DFT results

compound	symmetry	case	experiment	theory	remark	result
MgSc2Se4	I-42m	-	-	DFT-PBEsol	-	cell volume per atom 28 Å3/atom
BaPt2Zn2	I4/mmm	at 3 GPa	-	hybrid DFT (HSE06)	-	cell volume per atom 21 Å3/atom
Fr2SbIBr4	I4mm	-	-	DFT (r2SCAN)	-	cell volume per atom 45 Å3/atom
LiZrIrSn	F-43m	-	-	DFT-PBEsol	-	electron effective mass 0.53 m0
ilmenite-type sodium manganese trichloride	-	under biaxial strain of -3% in the (11-20) plane	-	DFT-PBEsol	-	lowest optical-branch frequency at the BZ center (negative for an imaginary mode) 79.56 cm^-1
ZrTiZn	I4mm	-	-	r²SCAN+SOC	-	cell volume per atom 18 Å3/atom
Sr2PdTeO6	C2/m	-	-	PET-OMAD-S (machine-learned potential)	-	K0 112 GPa
TiAl3Co4	Im-3m	-	-	hybrid DFT (HSE06)	-	theoretical bandgap 0.0 eV
ScInS3	P21/m	+1.5% uniaxial strain along [010], other dimensions held	-	HSE06+D3	-	theoretical bandgap 2.8 eV
Tl2ICl	Pm	-	-	hybrid DFT (HSE06)	doubtful: it includes the strain energy of another functional's geometry	excess enthalpy over a mechanical mixture of Cmcm TlI and Cmcm TlCl 37.11 meV per atom
Cd2SnSeS3	Cm	-	-	DFT-PBEsol	-	transverse wave speed cT in a polycrystalline solid 1.678 km/s; Debye temperature derived from elastic moduli 187.0 K
BeZn3S2Se2	Amm2	-	-	PET-OMat-S (machine-learned potential)	-	lowest optical-branch frequency at the BZ center (negative for an imaginary mode) 60.97 cm^-1
Zr2TiZn	P4_2/mmc	-	-	PET-MAD-S 1.6 (machine-learned potential)	-	elastic stiffness constant C44 32.69 GPa; Voigt-Reuss-Hill Poisson ratio ν_VRH 0.310; longitudinal sound velocity vl (polycrystalline) 4.791 km/s; transverse wave speed cT in a polycrystalline solid 2.514 km/s; Debye temperature derived from elastic moduli 312.3 K
LiCuIn2Se4	I-42m	-	LiCuIn2Se4 (alloy, I-42d): band gap = 1.5 eV	GW (G₀W₀@HSE06)	-	theoretical bandgap 1.4 eV
Pd7Zn	I4/mmm	-	-	PET-OMAD-S (machine-learned potential)	-	ΔEf -0.2 eV per atom
TiAl5Mo3Ni3	Cmm2	-	-	DFT-PBEsol	-	cell volume per atom 13 Å3/atom
MgB2SiN4	I-42m	-	-	DFT-PBEsol	-	lowest optical-branch frequency at the BZ center (negative for an imaginary mode) 378.3 cm^-1; ε∞ (isotropic average) 4.944; static refractive index n(0) averaged over directions 2.224; optical anisotropy Δn (ne − no) 0.030
SbAsS2F2	Pmn2_1	-	-	HSE06+D3(BJ)	-	lowest optical-branch frequency at the BZ center (negative for an imaginary mode) -205.0 cm^-1
W2SO5	P4mm	under biaxial strain of +0.5% in the (110) plane	-	PBE0	-	cell volume per atom 19 Å3/atom
Hf2Ti2O	P4/mmm	under uniaxial strain of +2% in the [110] direction	-	PET-OMAD-S (machine-learned potential)	without LO-TO splitting	highest optical phonon frequency at Γ 477 cm^-1
scandium(III) selenide	C2/m	-	Sc2Se3 (Fddd): band gap = 2.13 eV	hybrid DFT (HSE06)	-	theoretical bandgap 1.6 eV
Sc2Se2Te	Immm	-	-	MACE-MPA-0+D3(BJ) (machine-learned potential)	-	ΔEf -1.6 eV per atom
CdY2Ag	Fm-3m	-	-	DFT (r2SCAN)	-	ΔEf -0.4 eV per atom
Sc3InN4	Pmmm	-	-	HSE12	-	theoretical bandgap 2.1 eV